DFT results

crystal  space group  system  lab value  functional  remark  result
L12-ordered Pt₃Co  -  -  volume 14.06 Å³/atom (diffraction)  r²SCAN  doubtful: the run may have ended in a false, metastable or unconverged electronic or spin state  volume per atom 14 A^3/atom
α-cristobalite GeO₂  P4₁2₁2  +1% [100] uniaxial strain  unstrained GeO2 (quartz, P3121): refractive index 1.735  HSE06+BSE  -  binding energy of the lowest Q = 0 exciton 1.004 eV; n_BSE(589 nm) 1.741
C₂N₂S  Pbca  -  -  HSE06+D3(BJ)  -  CBM effective mass 1.54 m_e
Nb₂Cu₂SeS₅  Cm  -  -  SevenNet-0 (machine-learned potential)  without LO-TO splitting  ω_max(Γ) 348 1/cm
YGe2  Cmcm  on the lattice of YSi2  -  SCAN  -  DOS within ~0.2 eV of E_F 0.394 states/eV per atom
PtSnS₄  P3m1  -3% biaxial strain parallel to (0001)  -  B3LYP  -  calculated smallest valence-to-conduction band gap at the same k-point 2.900 eV
Rb2TiClBr5  I4mm  -  -  r²SCAN  -  photon energy at which the absorption coefficient reaches 10 μm⁻¹ 2.175 eV; reflectance at 589 nm 21.75 %; real part of the complex refractive index at 589 nm 2.714; imaginary part of the refractive index at 589 nm 0.282; real part of the complex refractive index at 193 nm 1.518; imaginary part of the refractive index at 193 nm 0.399
Al₂SeSCl₂  Pm  -  -  PET-OMAD-S+D3(BJ) (machine-learned potential)  -  formation energy per atom -1.2 eV/atom
Li2PbGeS3Se  Cc  -  -  HSE  -  relative energy vs. the Cm ordering with 50% heteroatomic pairs 0.574 meV atom⁻¹
ZrHf₂O  Cc  -  -  v2-sregTM  -  DOS within ~0.2 eV of E_F 0.335 states/eV per atom
Ir₂MnGa  P4/mmm  -  -  PBEsol+DMFT  -  calculated band gap E_g 0.0 eV
V3Mo2Cr4  P-3m1  +3% shear strain between [1-100] and [11-20]  -  vdW-DF2  -  DOS within ~0.2 eV of E_F 0.604 states/eV per atom
AlLiSiGeO₆  P2  -0.5% biaxial strain parallel to (010)  -  HSE  -  calculated smallest valence-to-conduction band gap at the same k-point 6.465 eV; harmonic average of the effective mass of holes over crystal directions 2.392 m_e; strain energy per atom 0.319 meV atom⁻¹; mean in-plane stress (negative in compression) -0.625 GPa
Sn₂HfS₄Se₂  Cm  -  -  PET-MAD-S 1.6+D3(BJ) (machine-learned potential)  -  bulk modulus K 34 GPa
Cu₃BrI₂  Imm2  -  -  GGA-PBEsol  -  volume per atom 25 A^3/atom
Na₃KI₄  Cmmm  -  -  GGA-PBEsol  -  elastic-constant Debye temperature T_D 151.3 K